Computed values

- hexagonal BN (boron nitride) in P6̄m2, #187: vdW-DF-cx volume per atom 8.6 Å³ per atom [experiment: BN (F-43m): volume 5.91 Å³/atom (diffraction)]
- rhombohedral Zn₂Mo in R3̄m, #166, using the MoPd₂ cell parameters: GGA-PBEsol ab-plane ρ × λ 8.165 10⁻¹⁶ Ω m², ρλ along the c-axis 17.66 10⁻¹⁶ Ω m²
- orthorhombic BiNiSe in Pmn2₁, #31: r2SCAN+rVV10 volume per atom 20.4 Å³ per atom
- monoclinic CaPbO₃ (calcium metaplumbate) in C2/m, #12: HSE calculated minimum direct energy gap 2.468 eV
- trigonal Ca₂SrBaO₂Te₂ in P3m1, #156: GGA-PBEsol elastic stiffness c13 33.46 GPa, elastic stiffness c33 67.56 GPa, elastic stiffness c44 23.49 GPa, Voigt-Reuss-Hill Poisson ratio ν_VRH 0.329, speed of sound (longitudinal, polycrystalline) 3.828 km s⁻¹, polycrystalline shear wave velocity 1.931 km s⁻¹
- tetragonal SnZnNa₂S₄ in I4̄2m, #121: PBEsol+D3(BJ) volume per atom 23.7 Å³ per atom
- tetragonal GaLa₃O in P4/mmm, #123: r²SCAN lattice parameter along the a axis 3.803 Å, lattice constant c 8.455 Å, mass density 6.822 g/cm3, ⟨d_NN⟩ 2.642 Å
- orthorhombic AlNb₂ in Fmmm, #69: r²SCAN mass density 6.802 g/cm3, ⟨d_NN⟩ 2.808 Å, lattice parameter along the a axis 3.542 Å, b 4.358 Å, lattice constant c 13.46 Å, mean Nb-site bond distance (CN = 8) 2.846 Å [experiment: AlNb2 (P42/mnm): density 6.9 g/cm³]
- tetragonal AlScCu₂Se₄ in I4̄2m, #121, +1.5% (001) biaxial strain: GGA-PBEsol volume per atom 22.5 Å³ per atom
- hexagonal MgGeN₂ (magnesium germanium nitride) in P6₃/mmc, #194: OFR2 hole effective mass m_h* harmonically averaged over directions 1.085 m_e
- rhombohedral In₃Sc₄N₇ in R3m, #160, -3% strain applied along the [0001] axis: GGA-PBEsol static k value 41.1
- LaNbS4 in P2/c: r²SCAN (remark: doubtful) hole effective mass m_h* harmonically averaged over directions 0.619 m_e
- ScTiInAl in I4/mmm, on the lattice of ZrScInAl: r²SCAN lowest zone-centre optic mode frequency (negative when imaginary) 97.39 cm⁻¹
- hexagonal NbHfCN in P6̄m2, #187: GGA-PBEsol compression modulus 289 GPa
- orthorhombic CuRuO₃ in Pmmm, #47: MACE-MPA-0 (machine-learned potential) (remark: without LO-TO splitting) highest-frequency Γ mode without LO–TO splitting 885 cm⁻¹
- tetragonal IrZn₃ in I4/mmm, #139, using the Zn₃Al cell parameters: GGA-PBEsol lowest zone-centre optic mode frequency (negative when imaginary) 82.18 cm⁻¹, phonon-induced electrical resistivity parallel to the basal plane at 300 K 24.92 μΩ-cm, ρ_ph(300 K) along c 19.07 μΩ-cm, EPC constant λ 0.663, electron mean free path λ (300 K) 5.154 nm
- cubic AlGaZn in F4̄3m, #216: HSE lowest zone-centre optic mode frequency (negative when imaginary) 155.2 cm⁻¹
- hexagonal Al₂Zn₄TiHf in P6̄m2, #187: GGA-PBEsol calculated band gap 0.00 eV
- zinc blende mercury selenide in F4̄3m, #216: GGA-PBEsol ω_max(Γ) of the simulation cell 166.4 cm⁻¹
- monoclinic Au₂InSb in Pm, #6, +1.5% strain applied along the [010] axis: HSE (remark: doubtful: it relaxed to a cell whose proportions differ from the given one's by over 8%) lowest zone-centre optic mode frequency (negative when imaginary) 40.22 cm⁻¹
- orthorhombic Al₂PtRh in Pmmm, #47: optB88-vdW volume per atom 14.4 Å³ per atom
- rhombohedral CdMg₃TeS₃ in R3m, #160, -1% strain applied along the [112̄0] axis: GGA-PBEsol lowest zone-centre optic mode frequency (negative when imaginary) 59.23 cm⁻¹, mean high-frequency relative permittivity 5.113, direction-averaged n(0) 2.261
- cubic GaPtW₆ in Pm3̄, #200: GGA-PBEsol polycrystalline shear modulus in the Voigt-Reuss-Hill approximation 139.8 GPa, E_VRH 362.9 GPa, elastic stiffness c11 594.2 GPa, elastic stiffness c12 153.1 GPa, elastic stiffness c44 102.1 GPa, Voigt-Reuss-Hill Poisson ratio ν_VRH 0.298
- hexagonal MgYB₄ in P6/mmm, #191, SL with (m, n) = (1, 1): RPA@r2SCAN ΔH_f -0.36 eV per atom
- orthorhombic AgK₂Sb in Cmcm, #63: rev-vdW-DF2 volume per atom 33.6 Å³ per atom [experiment: AgK2Sb (C2221): volume 33.97 Å³/atom (diffraction)]
- orthorhombic RbK₃Br₄ in Cmmm, #65: GGA-PBEsol static k value 5.4
- monoclinic Mg₂SnTl₂Te₄ in C2/m, #12: r²SCAN lattice parameter along the a axis 16.91 Å, b 4.536 Å, lattice constant c 8.457 Å, mass density 5.893 g/cm3, ⟨d_NN⟩ 2.989 Å, conventional-cell β 109.3 deg
- Ta2Si in P-3m1: MACE-MPA-0 (machine-learned potential) (remark: without LO-TO splitting) highest-frequency Γ mode without LO–TO splitting 348 cm⁻¹
- TiCo4Ga in F-43m, on the lattice of LuCo4Ga: GGA-PBEsol (remark: doubtful) lowest zone-centre optic mode frequency (negative when imaginary) 78.79 cm⁻¹
- trigonal In₂Ga₄PSb₅ in P3m1, #156, +1.2% (112̄0) biaxial strain: r²SCAN strain energy per atom 2.665 meV atom⁻¹, average in-plane normal stress (+ tensile, − compressive) 1.240 GPa
- monoclinic Sc₂LaH₃At₆ in Cm, #8: r2SCAN+D3(BJ) volume per atom 27.7 Å³ per atom
- B2 CuPd, -1% (111) biaxial strain: MEAM (force field) lowest zone-centre optic mode frequency (negative when imaginary) 168.4 cm⁻¹